First-principles data

Crystal  Symmetry  Case  Method  Remark  Result  experiment
CS2  Cmce  pressurized to 2 GPa  HSE06+D3  -  calculated VBM–CBM gap 3.61 eV  -
C5H5I3Zr  P21/m  pressurized to 1.5 GPa  HSE06+D3  -  volume 17.7 Å³ per atom  -
cubic perovskite PbSnO3  -  -  DFT (PBEsol)  -  effective mass of electrons 0.24 m0  -
NiAg2Mn2O6  R3  pressurized to 6 GPa  SevenNet-0 (machine-learned potential)  -  volume 11.4 Å³ per atom  -
IrCuC4  Cmmm  on the lattice of IrCuO4  DFT (PBEsol)  -  DOS within ~0.2 eV of E_F 0.416 states/eV per atom  -
C12H4Cl4S4  P21/c  pressurized to 4 GPa  r²SCAN+D3(BJ)  -  volume 12.4 Å³ per atom  C12H4Cl4S4 (P21/c) at ambient pressure: volume 14.94 Å³/atom (123 K, diffraction)
LuScMn4C4  F222  biaxially strained by +3.6% in the (001) plane  DFT (PBEsol)  -  DOS within ~0.2 eV of E_F 0.815 states/eV per atom; elastic strain energy 32.98 meV/atom; half-trace of the in-plane stress tensor (compression negative) 13.43 GPa  -
P3Se4  R-3m  -  optB86b-vdW  doubtful: it includes the strain energy of another functional's geometry  formation energy 0.13 eV per atom  -
RhGe2  Fm-3m  -  DFT (PBEsol)  -  volume 16.9 Å³ per atom  -
GaB4N3P2  R3m  -  HSE06 hybrid DFT  doubtful: it includes the strain energy of another functional's geometry  formation energy -0.37 eV per atom  -
Ga4Al3P2As5  Imm2  at 1 GPa  OFR2  -  calculated direct band gap 1.462 eV  -
Cr3Mo3Sn2  R-3  -  DFT (PBEsol)  -  compression modulus 224 GPa  -
HfVSe3Te  Pm  spins alternating (001) planes  rev-vdW-DF2  -  total magnetic moment per atom 0.04 μB per atom  -
InAlPSb  Pmmm  -  HSE06 hybrid DFT  -  calculated VBM–CBM gap 0.00 eV  -
Ga4NbO8  C2/m  -  N12  doubtful: it includes the strain energy of another functional's geometry  formation energy -2.06 eV per atom  -
BN  F-43m  +1.2% shear strain between [110] and [001]  DFT (PBEsol)  -  median optical excitation energy 12.17 eV; elastic strain energy 1.207 meV/atom; shear component of the stress tensor 5.482 GPa  -
Pt2Ni  Immm  spins ferromagnetic  r²SCAN-L  -  calculated VBM–CBM gap 0.00 eV  -
CuSnBi2  I-42d  -  DFT (PBEsol)  -  DOS within ~0.2 eV of E_F 0.509 states/eV per atom  -
Ir3Fe  P63/mmc  -  r2SCAN meta-GGA  not the ground state  DOS within ~0.2 eV of E_F 0.944 states/eV per atom; spin polarisation of the electronic states near the Fermi level 55.60 %; largest atomic spin magnetic moment 3.041 μ_B  -
Ir4As4TeS3  R3  -  MS-B86bl  -  directionally averaged hole effective mass (harmonic mean) 0.544 m0; median optical excitation energy 3.997 eV  -
Ca2Au4GaGe3  P-4m2  pressurized to 2 GPa  AM05  doubtful: the average over energy may be far from the value at the Fermi level itself, and can even change the other way  DOS within ~0.2 eV of E_F 0.383 states/eV per atom  -
Zr2VS4Te2  Cm  sheared by +1.5% between the [010] and [001] axes  r²SCAN+D3(BJ)  -  DOS within ~0.2 eV of E_F 0.398 states/eV per atom; spin polarisation of the electronic states near the Fermi level 70.76 %; largest atomic spin magnetic moment 1.535 μ_B; elastic strain energy 0.465 meV/atom; shear component of the stress tensor 0.403 GPa  -
RuCu4Ni4  I4/mmm  -  SevenNet-l3i5 (machine-learned potential)  -  volume 11.4 Å³ per atom  -
CaNiSn  P4/nmm  -1% uniaxial strain along [001]  r2SCAN meta-GGA  -  volume 22.3 Å³ per atom  -
ZrVNbSb  I4/mmm  -  r²SCAN+D3(BJ)-ATM  -  formation energy -0.20 eV per atom  -
fluorite-type AuAl2  -  biaxially strained by +2% in the (111) plane  MACE-MPA-0 (machine-learned potential)  -  elastic strain energy 8.980 meV/atom; half-trace of the in-plane stress tensor (compression negative) 3.765 GPa  -
TiNbMo6  P4/mmm  sheared by +4.5% between the [110] and [001] axes  r2SCAN meta-GGA  -  DOS within ~0.2 eV of E_F 0.575 states/eV per atom; elastic strain energy 6.936 meV/atom; shear component of the stress tensor 3.011 GPa  -
AcLaTl2Te3Se  C2/m  biaxially strained by +0.5% in the (001) plane  HSE06 hybrid DFT  -  volume 38.5 Å³ per atom  -
Ce2Pt4ZnAl3  P-4m2  -  r2SCAN meta-GGA  -  DOS within ~0.2 eV of E_F 1.336 states/eV per atom; spin polarisation of the electronic states near the Fermi level 46.40 %; largest atomic spin magnetic moment 0.604 μ_B  -
Cr2TiW2N5  P3m1  +2% biaxial strain in the (0001) plane  DFT (PBEsol)  -  volume 9.4 Å³ per atom  -
Hf2Zr2S5Se3  Pm  -  HSE06+D3(BJ)  -  calculated VBM–CBM gap 1.19 eV  -
ZrGaAl2  P4/mmm  -  HSEsol+SOC  -  elastic Debye temperature θ_D 446.4 K  -